{"compound": "monoclinic ordered Al0.75Ga0.25Te0.5Se0.5", "space_group": "#8", "method": "PET-MAD-S 1.6+D3(BJ) (machine-learned potential)", "volume per atom [A^3/atom]": 27.8}
{"compound": "MgCd2Zn2S5", "space_group": "Imm2", "method": "r2SCAN", "volume per atom [A^3/atom]": 22.4}
{"compound": "monoclinic intermetallic Hf3Ta3Ir10", "space_group": "#10", "method": "r2SCAN", "volume per atom [A^3/atom]": 15.9}
{"compound": "Mn2FePdNi2", "space_group": "P4mm", "method": "PBEsol", "volume per atom [A^3/atom]": 12.3}
{"compound": "Li3Lu3SeS5", "space_group": "Cm", "method": "r2SCAN", "volume per atom [A^3/atom]": 19.9}
{"compound": "Mo4Pd3Pt5", "space_group": "C2", "method": "SevenNet-0 (machine-learned potential)", "volume per atom [A^3/atom]": 15.4}
{"compound": "Mg2Zn2Al", "space_group": "P4/mbm", "method": "PET-OMAD-S (machine-learned potential)", "volume per atom [A^3/atom]": 17.9}
{"compound": "Zn2As2O7", "space_group": "P-1", "method": "r2SCAN", "volume per atom [A^3/atom]": 12.0, "experiment": "Zn2As2O7 (C2/c): volume 12.13 Å³/atom (240 K, diffraction)"}
{"compound": "Y5AuSe4", "space_group": "I4/m", "method": "SevenNet-l3i5 (machine-learned potential)", "volume per atom [A^3/atom]": 25.0}
{"compound": "Mg3ZnGa2P2N8", "space_group": "P1", "method": "r2SCAN+D3(BJ)-ATM", "volume per atom [A^3/atom]": 10.8}
{"compound": "orthorhombic tungsten aluminum oxide (WAlO4)", "space_group": "#47", "method": "PET-OMAD-S (machine-learned potential)", "volume per atom [A^3/atom]": 10.2, "experiment": "WAlO4 (C2/m): volume 9.78 Å³/atom (diffraction)"}
{"compound": "Ir3Rh3Al2", "space_group": "Pmmm", "method": "PET-OMAD-S (machine-learned potential)", "volume per atom [A^3/atom]": 13.7}
{"compound": "orthorhombic intermetallic ScNiCu", "space_group": "#63", "method": "PBEsol", "volume per atom [A^3/atom]": 14.2}
{"compound": "cubic Ni", "space_group": "#225", "method": "PET-OMat-S (machine-learned potential)", "volume per atom [A^3/atom]": 10.8, "experiment": "volume 10.94 Å³/atom (diffraction)"}
{"compound": "rhombohedral YBiC3N6", "space_group": "#161", "method": "HSE06", "volume per atom [A^3/atom]": 16.9}
{"compound": "orthorhombic ordered Ba0.75Sr0.25Se0.75Te0.25", "space_group": "#71", "method": "PBEsol", "volume per atom [A^3/atom]": 35.8}
{"compound": "monoclinic intermetallic Mo3IrPt2", "space_group": "#10", "method": "r2SCAN", "volume per atom [A^3/atom]": 15.0}
{"compound": "orthorhombic Ti3Ir2CoGa2Al", "space_group": "#38", "method": "MACE-MPA-0 (machine-learned potential)", "volume per atom [A^3/atom]": 14.7}
{"compound": "rhombohedral NaNbO3", "space_group": "#161", "method": "SCAN", "volume per atom [A^3/atom]": 12.1, "experiment": "volume 11.93 Å³/atom (84 K, diffraction)"}
{"compound": "K2O6IBr", "space_group": "R3m", "method": "SCAN", "volume per atom [A^3/atom]": 17.0}
{"compound": "tetragonal intermetallic Ca4Zn3In", "space_group": "#139", "method": "r2SCAN+D3(BJ)-ATM", "volume per atom [A^3/atom]": 25.0}
{"compound": "orthorhombic yttrium copper hafnium nitride (YCuHf2N4)", "space_group": "#63", "method": "HSE06", "volume per atom [A^3/atom]": 12.0}
{"compound": "La6IrCo", "space_group": "R-3", "method": "r2SCAN", "volume per atom [A^3/atom]": 34.2}
{"compound": "monoclinic ScBiSb2Se6", "space_group": "#8", "method": "rVV10", "volume per atom [A^3/atom]": 28.0}